Calculated properties

DFT-HSE06 gives NaLi2Cl3 [Cmc21] a computed energy gap of 6.65 eV.
DD-r2SCANH gives KHCl2 [R-3m] a computed energy gap of 9.25 eV.
DD-r2SCANH with spin-orbit coupling gives RhAsTe [P2₁3] a computed energy gap of 0.84 eV.
DFT-r2SCAN gives KNaCdO₂ (potassium sodium cadmium oxide) [C2/c] a computed energy gap of 1.62 eV.
DFT-HSE06 predicts that tetragonal InTlTe₂ [I4/mcm] has a computed energy gap of 0.94 eV. Measurements on InTlTe2 (I4/mcm) find a band gap of 0.86 eV (indirect).
r2SCAN+rVV10 predicts that HgZn₃O₄ (mercury zinc oxide) [C2] has a computed energy gap of 1.12 eV.
DFT-HSE06 gives CsAgF₄ (cesium silver fluoride) [I4/mcm] a computed energy gap of 4.03 eV.
r2SCAN+rVV10 gives Tl₂IBr [R3̄m] a computed energy gap of 2.27 eV.
DFT-r2SCAN gives AuSrSiH [P3m1] a computed energy gap of 0.00 eV.
DFT-r2SCAN gives Rb₃NaGe₄ (rubidium sodium germanide) [Cmcm] a computed energy gap of 1.35 eV.
DFT-HSE06 predicts that RbBOF₂ [Cmc2₁] has a computed energy gap of 7.36 eV.
DFT-HSE06 gives Ba₃TiO₆ [P4/mmm] a computed energy gap of 3.24 eV.
DFT-HSE06 predicts that cubic NiP₂ [Pa3̄] has a computed energy gap of 0.00 eV. In the lab, NiP2 (C2/c) shows an optical gap of 0.73 eV (300 K, direct).
DFT-r2SCAN gives CdMg₂AsN [P4/mmm] a computed energy gap of 0.00 eV.
r2SCAN+rVV10 predicts that AgZn₂GaTe₄ (silver zinc gallium telluride) [Pmn2₁] has a computed energy gap of 1.34 eV.
DFT-r2SCAN gives intermetallic TiGa₂ [Cmcm] a computed energy gap of 0.00 eV.
DFT-HSE06 predicts that Ga₄Ge₃O₁₂ [C2/m] has a computed energy gap of 3.94 eV.
DFT-HSE06 gives antifluorite Mg2Sn [Fm-3m] a computed energy gap of 0.20 eV. Experimentally, it has a band gap of 0.33 eV (C1).
DD-RSH-CAM with spin-orbit coupling gives BaSnTe₂ (barium tin telluride) [R3̄m] a computed energy gap of 1.67 eV.
r2SCAN+rVV10 gives YOBr [R-3m] a computed energy gap of 4.05 eV.
DFT-HSE06 predicts that NaCd₄P₃ (sodium cadmium phosphide) [R3̄m] has a computed energy gap of 0.59 eV. Experimentally, NaCd4P3 (R-3m) has a band gap of 1.0 eV (nanostructure, diffuse reflectance).
DFT-HSE06 gives HgIn₂Se₂ (mercury indium selenide) [P6̄m2] a computed energy gap of 1.28 eV.
DFT-HSE06 gives Nowotny–Juza ZnLiN a computed energy gap of 1.89 eV. Measurements on it find a band gap of 1.91 eV (at an unstated temperature).
DFT-HSE06 gives ScSr₂HO₃ [I4mm] a computed energy gap of 5.54 eV.
DFT-HSE06 gives PbHfO₃ (lead hafnium oxide) [Ima2] a computed energy gap of 3.90 eV. As measured, PbHfO3 (perovskite, Pbam) has a band gap of 3.4 eV (optical measurement).
DFT-r2SCAN gives thortveitite-type Sc₂Ge₂O₇ [C2/m] a computed energy gap of 5.07 eV.
optB86b-vdW predicts that CaGaN (calcium gallium nitride) [P4/nmm] has a computed energy gap of 0.00 eV.
DFT-HSE06 predicts that CuZn₄P₃ (copper zinc phosphide) [Cm] has a computed energy gap of 0.64 eV.
DFT-HSE06 gives AgSbBr₄ [P2/c] a computed energy gap of 2.64 eV.
DFT-HSE06 predicts that Rb₂CuPdCl₅ (rubidium copper palladium chloride) [P4/mmm] has a computed energy gap of 1.84 eV.
DFT-HSE06 gives ilmenite SnMgO₃ a computed energy gap of 4.59 eV. Measurements on SnMgO3 (phase not stated) find an optical gap of 3.38 eV (film, direct allowed, spray-deposited from 1:1 Mg:Sn solution, annealed at 500 C, Tauc plot).
evGW0 gives Cs₂TeSe₄ [Cmcm] a computed energy gap of 2.20 eV.